Calculated properties

With PBEsol, we obtain for TaSnSe4 in P-3m1 (-3% biaxial strain in the (0001) plane) a density of states within about 0.2 eV of the Fermi level of 0.304 states/eV per atom.
Calculations on ordered Mg0.2Zn0.8O in P3m1 (+3% strain along [1-100], no Poisson relaxation) with PET-OMat-S (machine-learned potential) yield an energy relative to the unstrained cell of 6.536 meV/atom and a uniaxial stress, positive in tension of 5.585 GPa.
Experiment gives Ti0.5Zr0.5O2 (alloy, Pbcn) a band gap of 3.65 eV (diffuse reflectance at room temperature). With PBEsol, we obtain for ordered Ti0.5Zr0.5O2 in R-3m a computed smallest direct gap of 1.829 eV.
With PBEsol, we obtain for TiNbC2 (titanium niobium carbide) in R-3m a density of states within about 0.2 eV of the Fermi level of 0.314 states/eV per atom and a mean Fermi velocity of 6.216 10⁵ m/s.
With PBEsol, we obtain for BaSnN2C2S2Cl2 in Pm (-1.6% biaxial strain in the (001) plane) an energy relative to the unstrained cell of 1.332 meV/atom and a mean in-plane stress, positive in tension of -0.566 GPa.
Calculations on MgZn2O3 in P3m1 (-0.75% biaxial strain in the (0001) plane) with rigid-ion Morse (force field) (remark: without LO-TO splitting) yield a highest zone-center phonon frequency of 692 cm-1.
With MACE-MPA-0 (machine-learned potential), we obtain for MnVS4 (manganese vanadium sulfide) in Cmmm a formation energy of -0.58 eV/atom.
Calculations on RuW2NbO8 (ruthenium tungsten niobium oxide) in Cmmm (ε_[001] = +3%, uniaxial) with LAK (remark: doubtful) yield a density of states within about 0.4 eV of the Fermi level of 0.331 states/eV per atom.